When Ta2NbTe6 (space group C2/m) is calculated with r2SCAN+rVV10, the calculated band gap is 0.0 eV.
We ran r2SCAN+U+rVV10 on NiSb2O6 (space group P42/mnm) and found that its site magnetic moment (max.) is 1.71 μ_B, its magnetisation μ0M is 0.00 T and its energy advantage of parallel spin alignment over the best alternative arrangement is -6 meV per magnetic atom. Experiment gives NiSb2O6 (P42/mnm) an ordered moment of 1.6 μB (for Ni, 1.5 K, neutron powder diffraction).
We ran HSE06 on the tantalum vanadium oxide TaVO4 (space group I4_1md) and found that its site magnetic moment (max.) is 1.54 μ_B, its magnetisation μ0M is 0.35 T and its energy advantage of parallel spin alignment over the best alternative arrangement is 3 meV per magnetic atom.
We ran r2SCAN on the lithium manganese iron oxide Li3Mn4Fe2O12 (space group P-1) and found that its net magnetization is 0.1 Bohr magnetons per atom.
When the sodium magnesium bromide Na2MgBr4 (space group Pbam) is calculated with r2SCAN+rVV10, the net magnetization is 0.0 Bohr magnetons per atom.
When the (211) surface of Ca4Sb2Te (space group I-42d) is calculated with r2SCAN+rVV10, the surface energy σ is 0.8 J m-2.
When hexagonal Mg2Ni is calculated with r2SCAN, the lowest antisite pair formation energy is 1.48 eV.
When ordered MgTe0.25Se0.75 (space group R-3m) is calculated with r2SCAN+rVV10, the rigidity modulus is 44 GPa and the E-modulus is 106 GPa.
We ran r2SCAN on a (0001)-oriented surface of Tc3Ni intermetallic (space group P6_3/mmc) (remark: on (0001), next to Tc) and found that its activation barrier Ea for dissociative adsorption of H2O(g) calculated with the r2SCAN functional is 0.18 eV, its H2O dissociation barrier relative to the adsorbed molecule at the r2SCAN level is 0.66 eV and its transition-state energy ETS for dissociative adsorption of H2O (r²SCAN) is 0.18 eV.
We ran r2SCAN+U on GaMoF6 (space group R-3) and found that its formation enthalpy is -2.9 eV/atom.
When Cd(VO)2(PO4)2 (space group P2_1/c) is calculated with r2SCAN+U, the theoretical density is 4.08 g/cm³ and the signed distance to the hull of all other phases (positive above) is -8 meV/atom.
We ran a calculation of Ce³⁺'s light (PBEsol ΔSCF and a learned potential's force constants) on YBO3 (space group Cmcm) and found that its width of each of the two Ce³⁺ emission bands at 300 K is 158 meV.